DFT (PBEsol) gives Ge3Sn in R3m (remark: metallic, and in good metals electrons carry most of the heat; the lattice part leaves out scattering by electrons, so may be too high) a lowest optical phonon frequency at Γ (imaginary shown as negative) of 47.60 cm-1, a directionally averaged lattice thermal conductivity κL at 300 K of 22.31 W/m·K, a lattice thermal conductivity perpendicular to the c axis at 300 K of 23.08 W/m·K, a phonon thermal conductivity along the c-axis at 300 K of 20.78 W/m·K and an orientation-averaged phonon thermal conductivity at 300 K for isotopically pure material of 24.25 W/m·K. hybrid DFT (HSE06) gives intermetallic CoIn₂ in P4/mmm (remark: doubtful: it includes the strain energy of another functional's geometry) a formation enthalpy of 0.17 eV/atom. hybrid DFT (HSE06) predicts that intermetallic SrMgCu₂Zn₂ in P-3m1 has a lowest optical phonon frequency at Γ (imaginary shown as negative) of 74.95 cm-1. DFT (r2SCAN) gives CsH₂I in Pmmn ((001) in-plane biaxial strain of +2.4%, no out-of-plane cell relaxation) a calculated E_gap of 4.94 eV. DFT (r2SCAN) gives CsVBr₆ (cesium vanadium bromide) in C2/m an average volume per atom of 36.1 Å³ per atom. DFT (PBEsol) predicts that SrLaPt2P2 in P-3m1 (remark: without LO-TO splitting) has a highest optical phonon frequency at Γ of 303 cm-1. MACE-MPA-0 (machine-learned potential) gives intermetallic RhInSn in Ima2 an average volume per atom of 20.1 Å³ per atom. DFT (r2SCAN) predicts that NbV2Pd3 in P4/mmm has a D_calc of 9.731 g/cc, a mean NN distance of 2.699 Å, a unit-cell edge length a of 2.710 Å, a c of 11.94 Å and a ⟨d⟩ from the Pd site to its 12 NNs of 2.746 Å. DFT (PBEsol) predicts that fluorite-type BaF₂ ((001) in-plane biaxial strain of -3%, no out-of-plane cell relaxation) has a strain energy per atom of 18.43 meV/atom and a mean in-plane stress σ∥ (positive = tensile) of -4.883 GPa. DFT (r2SCAN) gives Mg₂SeTe in R-3m a direction-averaged hole mass mh (harmonic mean) of 0.348 m_0. r2SCAN+rVV10 gives TiVGe (titanium vanadium germanide) in I4/mmm an average volume per atom of 14.8 Å³ per atom. Measurements on PtB (P63/mmc) find a volume of 9.91 Å³/atom (diffraction). DFT (PBEsol) predicts that PtB (platinum boride) in Cmcm has an average volume per atom of 10.6 Å³ per atom.